When tetragonal ordered In0.25Al0.75Sb (I-42m) is calculated with r2SCAN, the E_f is -0.26 eV/atom.

When a (10-14) slab of rhombohedral SrLa2Si2S2 (R-3m) is calculated with PBEsol, the surface formation energy is 0.77 J/m^2.

We ran Boltzmann equation in r2SCAN on CuZn2AlTe4 (I-4) (temperature: 300) and found that its average lattice thermal conductivity at room temperature (r2SCAN) is 11.6 W/(m·K), its κ_lat along the lowest-conductivity axis (T = 300 K, BTE, r²SCAN) is 10.84 W/(m·K), its max-to-min anisotropy ratio of the phonon thermal conductivity at room temperature from r²SCAN BTE calculations is 1.10, its ⟨Γ/ω⟩ (phonon BTE, r2SCAN, 300 K) is 0.92 % and its proportion of κL due to wave-like phonon tunnelling at room temperature (Boltzmann equation, r2SCAN) is 0.77 %.

When Bi7Ga2O11 (Cc) is calculated with r2SCAN+rVV10, the computed bandgap is 0.00 eV.

When hexagonal Ge4W3N9 (P-6m2) is calculated with r2SCAN, the bulk modulus B0 is 109 GPa.

When Na2InGaGe4 (Cc) (temperature: 600, bands: hse06, carriers: holes, doping: 19) is calculated with perturbation theory (r2SCAN), the AMSET input high-frequency relative permittivity is 19.8.

When orthorhombic SrHfO3 (Pnma) is calculated with HSE06, the computed Eg (direct) is 5.85 eV. Experimentally, SrHfO3 (Pnma) has a band gap of 6.1 eV (film, spectroscopic ellipsometry).

When rhombohedral TlGa8Al3O17 (R3m) (no spin) is calculated with r2SCAN, the shear modulus is 57.7 GPa and the E-modulus is 155 GPa.

We ran r2SCAN on monoclinic Ba2InUS6 (P21/c) and found that its largest local moment is 1.20 μ_B, its saturation magnetic polarisation Js is 0.00 T and its energy by which FM order is favored over the best competing order is -4 meV per magnetic atom.

When CdScInO4 (Pnma) is calculated with r2SCAN, the mass density is 6.57 g/cm³, the decomposition energy (negative if stable) is 76 meV/atom and the crystal binding energy relative to isolated atoms is 5.02 eV/atom.

When Li2CuVS4 (P222) (temperature: 300) is calculated with r2SCAN, the lattice thermal conductivity κL in the c direction at room temperature from the phonon BTE with the r2SCAN functional is 10.96 W/(m·K).

When orthorhombic CaGe2O5 is calculated with r2SCAN, the shear modulus is 92 GPa and the E-modulus is 234 GPa.